Calculated properties

BN (space group P-6m2, No. 187), +3% isotropic strain within the (0001) plane by vdW-DF (remark: doubtful) -> hole eff. mass (directional harmonic avg.) 1.041 mₑ
ordered GeS0.5Se0.5 (space group P4/mmm, No. 123) by rev-vdW-DF2 -> lowest optical-branch frequency at the BZ center (negative for an imaginary mode) -126.3 1/cm
AlCdS4Sb (space group I-4, No. 82), pressurized to 4.5 GPa by DFT (PBEsol) -> calculated VBM–CBM gap 0.00 eV
η2-AlCu (space group C2/m, No. 12), +3% isotropic strain within the (001) plane by EAM (force field) -> elastic strain energy 17.87 meV/atom, ⟨σ∥⟩ (tension positive) 6.648 GPa
ordered Ga0.75Al0.25N (space group Cm, No. 8), +1% isotropic strain within the (100) plane by HSE06@PBE -> calculated VBM–CBM gap 3.33 eV [lab value: Ga0.75Al0.25N (alloy, P63mc): band gap = 3.95 eV (film, 106 nm, 300 K, spectroscopic ellipsometry)]
CoNbSi2 (space group Pmmm, No. 47) by r2SCAN meta-GGA -> average DOS within approximately ±0.2 eV of the Fermi level 0.686 states/eV per atom, mean magnitude of the group velocity on the Fermi surface 3.097 10⁵ m/s
Al2In2NSb3 (space group R3m, No. 160) by DFT-LDA -> density 5.295 g/cc, nearest-neighbor distance averaged over all atoms 2.441 Å, a 4.154 Å, unit cell dimension c 41.73 Å, average N-site bond length (4 nearest neighbors) 2.279 Å
Pt2NiAg2Cu7 (space group Pmmm), at 16 GPa by r2SCAN meta-GGA (remark: doubtful: the average over energy may be far from the value at the Fermi level itself, and can even change the other way) -> average DOS within approximately ±0.4 eV of the Fermi level 0.403 states/eV per atom
TiGeSi (space group C2/c), +2% uniaxial strain along [001] by DFT (PBE) -> volume per atom 15.3 Å³ per atom
GdGa3O6 (space group C2/m) by DFT (PBE) -> highest spin moment of any atom 6.789 μB
AgIO4 (space group I-42m, No. 121) by revPBE+D3(BJ) -> isotropic shear modulus μ (Hill approximation) 7.00 GPa, Hill-averaged Young's modulus 19.70 GPa, C11 48.68 GPa, C12 46.89 GPa, C13 24.24 GPa
AgW (space group Cmmm, No. 65) by vdW-DF2 -> volume per atom 18.3 Å³ per atom